Formula, Space group, System, experimental value, Method, Result
trigonal Mo2S3Se, #156, "Se_Mo^0 (next to 3 S and 3 Se), relative to the pure elements, supercell of 24 atoms", -, r2SCAN+D3(BJ)-ATM, ΔE_f 6.33 eV
(1 1 1)-oriented L12 Ni3Fe surface, -, 8.0 Å slab, -, DFT (LDA), average nearest-neighbour interatomic distance 2.388 Å; z_max − z_min of the slab's atomic positions 5.920 Å; separation of the closest pair of atoms 2.365 Å
triclinic Re3S4Cl, #2, "2D form, layer count 2", -, PBE+D3(BJ), conduction band minimum below the vacuum level 5.31 eV
Zn5S4Te, I-4m2, -, -, PET-OMat-S (machine-learned potential), volume per atom 21.9 A^3/atom
orthorhombic AuAg9In2, #65, -, -, DFT (PBEsol), DOS near E_F (about ±0.4 eV) 0.289 states/eV per atom
hexagonal CsRbMg2Br3I3, #187, -, -, DFT (r2SCAN), calculated electronic band gap 4.19 eV
(1 1 0)-oriented cubic indium phosphide surface, #216, 10.5 Å slab, "electron affinity = 4.4 eV ((110) face, derived from the photoelectric threshold)", DFT (r2SCAN), conduction band minimum below the vacuum level 4.04 eV
(1 0 0)-oriented orthorhombic TiPtGe2 surface, #31, 5.5 Å slab, -, DFT (PBEsol), vacuum work function 4.53 eV